{"formula": "uranium iron phosphide UFe2P2", "sg": "I4/mmm", "xc": "DFT-PBE", "volume [Å³ per atom]": 13.6}
{"formula": "barium chromium chloride BaCrCl4", "sg": "I4/mcm", "xc": "r2SCAN+U+rVV10", "largest atomic moment [μB]": 3.43, "magnetisation [T]": 0.00, "lead of parallel spins over the best other order [meV per magnetic atom]": -6}
{"formula": "cobalt silver oxide CoAg8O", "sg": "P4/nmm", "xc": "DFT-r2SCAN", "magnetic moment [μB per atom]": 0.27}
{"formula": "K-Na-Bi compound KNa5Bi2", "sg": "I4_1/amd", "xc": "r2SCAN+rVV10", "calculated least direct gap [eV]": 0.40}
{"formula": "Li4GeO4", "sg": "Cmcm", "case": "start: r²SCAN", "xc": "G₀W₀@r2SCAN", "least direct gap by G0W0 from r2SCAN [eV]": 7.69, "excess of the least direct gap over the band gap by G0W0 from r2SCAN [eV]": 0.00}
{"formula": "sodium bismuth oxide Na3BiO4", "sg": "C2/m", "xc": "DFT-HSE06", "calculated least direct gap [eV]": 2.56, "measured": "Na3BiO4 (monoclinic, P2/c): band gap 2.61 eV (powder)"}
{"formula": "aluminum chromium vanadium oxide AlCrVO7", "sg": "P1", "case": "element: Li", "xc": "DFT-r2SCAN", "mean binding energy of Li in the voids [eV per atom]": 3.60, "mean voltage on filling with Li [V]": 3.60, "swelling on filling with Li [%]": -2.1, "Li atoms taken up per formula unit": 1, "energy above rivals once filled with Li [meV per atom]": 57}
{"formula": "BaAu2SnSe4", "sg": "I222", "xc": "DFT-r2SCAN", "electronic permittivity by r2SCAN": 7.45}
{"formula": "CuPt-ordered In2SbAs", "xc": "DFT-r2SCAN", "density [g/cm³]": 5.56, "energy above competing phases [meV/atom]": 29, "cohesive energy [eV/atom]": 2.84, "states at Fermi level [per eV per atom]": 0.01}
{"formula": "radium manganese chloride Ra2MnCl6", "sg": "R-3", "xc": "DFT-r2SCAN", "volume [Å³ per atom]": 27.8}
{"formula": "gadolinium gold arsenide GdAuAs2", "sg": "Cmce", "xc": "DFT-r2SCAN", "volume [Å³ per atom]": 20.8}
{"formula": "KTa2NbO8", "sg": "Cmcm", "xc": "r2SCAN+rVV10", "formation energy [eV per atom]": -2.97}
{"formula": "cesium potassium sulfide Cs2K4S3", "sg": "P6_322", "xc": "DFT-r2SCAN", "formation energy [eV per atom]": -1.20}
{"formula": "cesium lutetium molybdenum oxide CsLuMo2O8", "sg": "Pccm", "xc": "DFT-HSE06", "calculated least direct gap [eV]": 5.01}
{"formula": "Li2TeO4", "sg": "Imma", "xc": "r2SCAN+rVV10", "magnetic moment [μB per atom]": 0.00}
{"formula": "thallium copper tantalum sulfide TlCuTa2S4", "sg": "P3m1", "xc": "r2SCAN+rVV10", "formation energy [eV per atom]": -0.98}
{"formula": "potassium cobalt manganese fluoride K2CoMnF6", "sg": "Fm-3m", "xc": "DFT-r2SCAN", "volume [Å³ per atom]": 13.9}
{"formula": "cerium cobalt protactinium oxide CeCoPa2O8", "sg": "I4/mmm", "xc": "r2SCAN+U", "largest atomic moment [μB]": 2.72, "magnetisation [T]": 0.00, "lead of parallel spins over the best other order [meV per magnetic atom]": -1.8}
{"formula": "CsSbP2S6", "sg": "P2_1", "xc": "DFT-PBE", "magnetic moment [μB per atom]": 0.00}
{"formula": "cesium thallium bromide Cs4TlBr5", "sg": "R-3m", "xc": "a fit to the RPA's screening (on r2SCAN's bands)", "inverse range of the screening [Å⁻¹]": 1.20}
{"formula": "TiV2C3", "sg": "P63/mmc", "xc": "DFT-r2SCAN", "density [g/cm³]": 5.47, "energy above competing phases [meV/atom]": 86, "cohesive energy [eV/atom]": 6.79, "states at Fermi level [per eV per atom]": 0.45}
{"formula": "tungsten nitride W2N3", "sg": "P6_3/mmc", "case": "NM calculation", "xc": "DFT-r2SCAN", "formation energy [eV per atom]": -0.19}
{"formula": "EuCu3O4", "sg": "Pm-3n", "xc": "DFT-r2SCAN", "largest atomic moment [μB]": 6.20, "magnetisation [T]": 0.00, "size of the spin polarisation at Fermi level [%]": 0.0, "lead of parallel spins over the best other order [meV per magnetic atom]": -102}
{"formula": "calcium nickel silicide CaNi2Si3", "sg": "I-4m2", "xc": "DFT-r2SCAN", "volume [Å³ per atom]": 15.3}
{"formula": "MgAu4Sn5", "sg": "P3m1", "xc": "DFT-r2SCAN", "formation energy [eV per atom]": -0.20}
{"formula": "nickel fluoride Ni2F5", "sg": "P-1", "xc": "r2SCAN+U", "formation energy [eV per atom]": -1.98}
{"formula": "MnO2", "sg": "P2/m", "xc": "r2SCAN+U", "density [g/cm³]": 4.65, "energy above competing phases [meV/atom]": 37, "measured": "MnO2 (phase not stated): density 5.03 g/cm³ (synthetic)"}
{"formula": "PtSe2Br6", "sg": "P-1", "xc": "r2SCAN+rVV10", "density [g/cm³]": 5.13, "energy above competing phases [meV/atom]": 60, "cohesive energy [eV/atom]": 2.49}
{"formula": "Ra3AsBr3", "sg": "Pm-3m", "xc": "r2SCAN+rVV10", "magnetic moment [μB per atom]": 0.00}
{"formula": "Nb-Ru compound Nb3Ru5", "sg": "Cmmm", "case": "NM calculation", "xc": "DFT-PBE", "volume [Å³ per atom]": 15.4}
{"formula": "LuFeGa5", "sg": "P4/mmm", "case": "no spin", "xc": "DFT-r2SCAN", "volume [Å³ per atom]": 16.5}
{"formula": "rhombohedral double perovskite La2NiMnO6", "case": "start: HSE06", "xc": "spin-polarised G₀W₀@HSE06", "margin from the conduction edge up to the lowest empty d level by G0W0 from HSE06 [eV]": 0.00}